First-principles data

* TiPtSi in F-43m: PBEsol (remark: without LO-TO splitting) maximum zone-center phonon frequency (no LO-TO splitting) 295 cm-1
* B2 CdTm: LDA (remark: without LO-TO splitting) maximum zone-center phonon frequency (no LO-TO splitting) 115 cm-1
* K2N2TeZn3 in #191: MACE-MPA-0 (machine-learned potential) (remark: without LO-TO splitting) maximum zone-center phonon frequency (no LO-TO splitting) 723 cm-1
* GaAl2As3 in P3m1: GFN1-xTB (tight binding) (remark: without LO-TO splitting) maximum zone-center phonon frequency (no LO-TO splitting) 349 cm-1
* ordered Si2.5Ge0.5C2 in #44: PET-OMat-S (machine-learned potential) (remark: without LO-TO splitting) maximum zone-center phonon frequency (no LO-TO splitting) 796 cm-1
* molybdenum(IV) selenide, 2D slab: r2SCAN+rVV10+SOC (remark: without LO-TO splitting) maximum zone-center phonon frequency (no LO-TO splitting) 356 cm-1
* BInN2 in #156: PET-OMat-S (machine-learned potential) (remark: without LO-TO splitting) maximum zone-center phonon frequency (no LO-TO splitting) 1128 cm-1
* CaCl6LaNa in #149: AM05 (remark: without LO-TO splitting) maximum zone-center phonon frequency (no LO-TO splitting) 260 cm-1
* high quartz (silicon(IV) oxide): vdW-DF2 (remark: without LO-TO splitting) maximum zone-center phonon frequency (no LO-TO splitting) 1125 cm-1 [measured: SiO2 (P42/mnm): highest zone-centre phonon = 966.2 cm⁻¹ (Raman)]
* ordered TiNCl0.5Br0.5 in #25, biaxial ε∥ = -1.5%, (001) plane: LDA (remark: without LO-TO splitting) maximum zone-center phonon frequency (no LO-TO splitting) 716 cm-1
* ScBCO, sheet: PBE (remark: without LO-TO splitting) maximum zone-center phonon frequency (no LO-TO splitting) 718 cm-1
* wurtzite BP in P63mc: PBEsol (remark: without LO-TO splitting) maximum zone-center phonon frequency (no LO-TO splitting) 808 cm-1 [measured: BP (zinc blende, F-43m): highest zone-centre phonon = 794 cm⁻¹ (300 K, Raman scattering)]
* AgCuCl2 in P3m1: MACE-MPA-0+D3(BJ) (machine-learned potential) (remark: without LO-TO splitting) maximum zone-center phonon frequency (no LO-TO splitting) 257 cm-1
* Se7Te2 in #1: PET-OMAD-S (machine-learned potential) (remark: without LO-TO splitting) maximum zone-center phonon frequency (no LO-TO splitting) 214 cm-1
* ordered PdSe0.5Te0.5 in #187, +2% biaxial (0001) strain at constant perpendicular cell length: PBE (remark: without LO-TO splitting) maximum zone-center phonon frequency (no LO-TO splitting) 168 cm-1
* ordered MoS1.5Se0.5 in #156, -3% uniaxial strain parallel to [1-100]: MACE-MPA-0+D3(BJ) (machine-learned potential) (remark: without LO-TO splitting) maximum zone-center phonon frequency (no LO-TO splitting) 487 cm-1
* ordered AlP0.5As0.5 in #5: GFN1-xTB (tight binding) (remark: without LO-TO splitting) maximum zone-center phonon frequency (no LO-TO splitting) 406 cm-1
* Al2Bi3Ga in #44: SevenNet-l3i5+D3(BJ) (machine-learned potential) (remark: without LO-TO splitting) maximum zone-center phonon frequency (no LO-TO splitting) 239 cm-1
* Al6AsP5 in #156, biaxial ε∥ = +1%, (0001) plane: PBEsol (remark: without LO-TO splitting) maximum zone-center phonon frequency (no LO-TO splitting) 466 cm-1
* LiInO2 in I41/amd: PET-MAD-S 1.6 (machine-learned potential) (remark: without LO-TO splitting) maximum zone-center phonon frequency (no LO-TO splitting) 567 cm-1
* NiO2, sheet, -1.5% biaxial strain in its plane: WC (remark: without LO-TO splitting) maximum zone-center phonon frequency (no LO-TO splitting) 669 cm-1
* Al2N5Sc2Y in #44: PET-MAD-S 1.6+D3(BJ) (machine-learned potential) (remark: without LO-TO splitting) maximum zone-center phonon frequency (no LO-TO splitting) 757 cm-1
* Ca2IP in #166, +2.4% uniaxial strain parallel to [11-20]: PBE (remark: without LO-TO splitting) maximum zone-center phonon frequency (no LO-TO splitting) 249 cm-1
* AlAs5In4PSb in #8: PET-OMat-S (machine-learned potential) (remark: without LO-TO splitting) maximum zone-center phonon frequency (no LO-TO splitting) 326 cm-1
* ordered Hf0.5Ti0.5S2 in #141: PBEsol (remark: without LO-TO splitting) maximum zone-center phonon frequency (no LO-TO splitting) 492 cm-1
* N3Sc2Y in #164: PET-OMat-S (machine-learned potential) (remark: without LO-TO splitting) maximum zone-center phonon frequency (no LO-TO splitting) 606 cm-1
* WS2, sheet: PBE (remark: without LO-TO splitting) maximum zone-center phonon frequency (no LO-TO splitting) 428 cm-1
* Al2CS in #160, biaxial ε∥ = -3.6%, (0001) plane: PBE (remark: without LO-TO splitting) maximum zone-center phonon frequency (no LO-TO splitting) 732 cm-1
* skutterudite NiSb3, fixed RhSb3 cell: PET-OMat-S (machine-learned potential) (remark: without LO-TO splitting) maximum zone-center phonon frequency (no LO-TO splitting) 191 cm-1
* rhombohedral LaAlO3 in R-3c, +3% biaxial strain in the (0001) plane: PET-OMat-S+D3(BJ) (machine-learned potential) (remark: without LO-TO splitting) maximum zone-center phonon frequency (no LO-TO splitting) 693 cm-1
* AsBGaP in #160: LDA (remark: without LO-TO splitting) maximum zone-center phonon frequency (no LO-TO splitting) 726 cm-1
* NbTi3Si4 in Pmmm: PBEsol (remark: without LO-TO splitting) maximum zone-center phonon frequency (no LO-TO splitting) 398 cm-1